Al8 C3 Sn3 (C2/m) was studied in DFT (PBEsol), where its mean distance from the Sn site to its first shell of neighbours equals 2.746 Å. Within DFT (PBEsol), Ge1 Mo1 (P2₁3) is found to have a volume of 15.1 Å³/atom. Within revTPSS, Cl1 F1 Li2 (P4/mmm) (+3% axial strain in the [100] direction) is found to have a lowest optical phonon at the zone centre (negative if imaginary) of -254.4 cm⁻¹. Fe1 La1 Ni4 (P6̄m2) ((112̄0)-plane biaxial strain: -1.2%) was studied in DFT (PBEsol), where its density of states within about 0.2 eV of the Fermi level equals 1.018 states/eV per atom, its spin polarisation near the Fermi level equals -54.59 %, its largest spin moment on one atom equals 2.518 μB, its energy relative to the unstrained cell equals 3.324 meV/atom and its mean in-plane stress, positive in tension equals -3.140 GPa. Experiment gives unstrained Fe1 La1 Ni4 (alloy, P6/mmm) an ordered moment of 2.11 μB (for Fe, 20 K, neutron powder diffraction). Within DFT (PBEsol), Ga2 O7 Zn4 (P6₃/mmc) (-0.75% axial strain in the [112̄0] direction) is found to have a volume of 11.2 Å³/atom. Within DFT (PBEsol), O6 Si2 Sn1 (C2) ((001)-plane biaxial strain: +0.8%) is found to have a lattice constant a of 9.272 Å, a lattice constant b of 4.909 Å, a lattice constant c of 5.670 Å, a density of 3.487 g/cm³, a mean distance to the nearest neighbour of 1.663 Å and a shortest distance from Si to its first shell of neighbours of 1.624 Å. Na1 Sb1 (F4̄3m) was studied in HSE06 hybrid DFT, where its theoretical band gap equals 0.00 eV. Experiment gives Na1 Sb1 (monoclinic, P21/c) a band gap of 0.8 eV (approximate). H2 O1 Sb4 Sr8 (I4/mmm) was studied in MACE-MPA-0 (machine-learned potential), where its bulk modulus equals 38 GPa.